ScB7N8 (Cm) by PBE+D3(BJ) (remark: doubtful) -> hole mass (harmonic mean over directions) 1.638 m_e
orthorhombic RuCoPtNi (#47) by MACE-MPA-0 (machine-learned potential) -> bulk modulus 246 GPa
Ni2PtPd (I4/mmm) by EAM (force field) -> shear modulus (Hill average) 55.73 GPa, Young's modulus (Hill average) 153.0 GPa, elastic constant C11 250.0 GPa, elastic constant C12 166.7 GPa, elastic constant C13 183.6 GPa, elastic constant C33 229.8 GPa
Ag (Fm-3m) by GGA-PBE -> volume 18 Å³/atom; vs measured: volume 16.87 Å³/atom (diffraction)
orthorhombic Cd2MnO4 (#69) by GGA-PBEsol -> volume 11 Å³/atom
CrFeBr6, two-dimensional (2D) nanosheet, under an in-plane biaxial strain of +1.6% by PET-OMat-S (machine-learned potential) (remark: not the ground state) -> energy relative to the unstrained cell 2.011 meV/atom, mean in-plane stress, positive in tension -0.455 N/m
B3 aluminium arsenide, -0.75% strain applied along the [111] axis by GGA-PBE -> volume 23 Å³/atom; vs measured: unstrained AlAs (F-43m): volume 22.67 Å³/atom (diffraction)
tetragonal PbSiGe2 (#115) by DFT-LDA -> volume 25 Å³/atom